Simulation summary

When cubic AlCu2Pt(110) surface [F-43m] (6.3 Å thick layer) is calculated with PBEsol, the surface formation energy is 1.6 J m⁻².
When hexagonal BiInTi4N2(11-20) surface [P-6m2] (4.8 Å thick layer) is calculated with r²SCAN+SOC, the E_vac − EF is 3.8 eV.
When tetragonal USiS(100) surface [P4/nmm] (3.7 Å thick layer) is calculated with PBEsol, the E_vac − EF is 4.5 eV.
When tetragonal Ir2Nb(001) surface [I41/amd] (18.0 Å thick layer) is calculated with PET-OMat-S (machine-learned potential), the surface formation energy is 2.8 J m⁻².
We ran HSE12 on tetragonal Au2WTa5 [P-4m2] and found that its DOS near EF (about ±0.4 eV) is 0.775 states/eV per atom.
When N replacing O (6-fold site) in tetragonal strontium titanium oxide (dopant: N, 16.7%) is calculated with LDA, the computed largest energy gap near the Fermi level is 0.771 eV and the computed energy gap between occupied and unoccupied states is 0.000 eV. Measurements on undoped SrTiO3 (perovskite, I4/mcm) find a band gap of 3.26 eV (single crystal, 3 K, optical absorption).
When Cd substituting for Cu in LiCu2Si [Fm-3m] (1 in 16) is calculated with r²SCAN, the DOS near EF (about ±0.4 eV) is 0.206 states/eV per atom.
We ran HISS on a free-standing 2D crystal of monoclinic SbSeCl [C2/m] (1-layer-thick film) and found that its effective mass of electrons is 0.27 mₑ.
We ran PET-OMAD-S (machine-learned potential) on Cd substituting for Ga in Hf6RuGa2 [P-62m] (1 in 6) and found that its energy of substitution is 1.3 eV.
When a neutral W vacancy in monoclinic WNbS3Te [Pm] (36-atom host supercell, chemical potentials taken from the elemental phases) is calculated with PET-OMat-S (machine-learned potential) (remark: doubtful: it includes the strain energy of another functional's geometry), the E_form is 4.2 eV.
When the (100) surface of LaGa3Al [I4mm] (11.2 Å film) is calculated with r²SCAN+SOC, the E_vac − EF is 3.9 eV.
We ran PBEsol on rhombohedral InZrSeS(11-20) surface [R3m] (7.2 Å thick layer) and found that its surface formation energy is 0.7 J m⁻².
When a substitutional Pb impurity in Ag (metallic silver) (substituted fraction x = 1/27) is calculated with MACE-MPA-0 (machine-learned potential), the energy of substitution is 0.4 eV.
We ran OFR2 on Sn replacing Pb in tetragonal NbTiPb2O6 [P4/mmm] (substituted fraction x = 1/8) and found that its DOS near EF (about ±0.4 eV) is 0.281 states/eV per atom.
When the (001) surface of Pt2Ag3 [P42/m] (8.0 Å film) is calculated with PBEsol, the DOS near EF (about ±0.2 eV) is 0.794 states/eV per atom.
We ran r²SCAN on Tl replacing Cd in monoclinic Hg2CdTe3 [Cc] (substituted fraction x = 1/6) and found that its a-axis lattice constant is 8.062 Å, its lattice constant b is 14.01 Å, its length of lattice vector c is 8.088 Å, its average distance from the impurity site to the 4 nearest atoms is 2.999 Å and its lattice volume change on a per-atom basis is 1.317 %.
When orthorhombic InSc2F7 [Cmmm] is calculated with DSH, the computed largest energy gap near the Fermi level is 6.374 eV and the computed energy gap between occupied and unoccupied states is 6.374 eV.
We ran SevenNet-0 (machine-learned potential) on the (0001) surface of UPt3 [P63/mmc] (7.4 Å film) and found that its surface formation energy is 0.8 J m⁻².
When neutral Zr on the Ni site in tetragonal CuNiZr4 [I422] (24 atoms per supercell) is calculated with PBEsol, the DOS near EF (about ±0.4 eV) is 1.165 states/eV per atom.
When cubic NiMg6O8 [Fm-3m] is calculated with r²SCAN, the volume per atom is 10 Å³/atom.
We ran HSE06 on Ge replacing S in tetragonal Ga2S2Te [I41md] (substituted fraction x = 1/16) and found that its computed largest energy gap near the Fermi level is 2.457 eV and its computed energy gap between occupied and unoccupied states is 2.457 eV.
We ran LDA on rhombohedral Ga2NAs(11-20) surface [R3m] (7.2 Å thick layer) and found that its conduction band minimum below the vacuum level is 4.6 eV.
When trigonal AlInB4N6 [P3m1] is calculated with MACE-MPA-0 (machine-learned potential), the bulk modulus K is 237 GPa.
We ran PBEsol on hexagonal Al5Mn(10-10) surface [P-62m] (12.1 Å thick layer) and found that its surface formation energy is 1.5 J m⁻².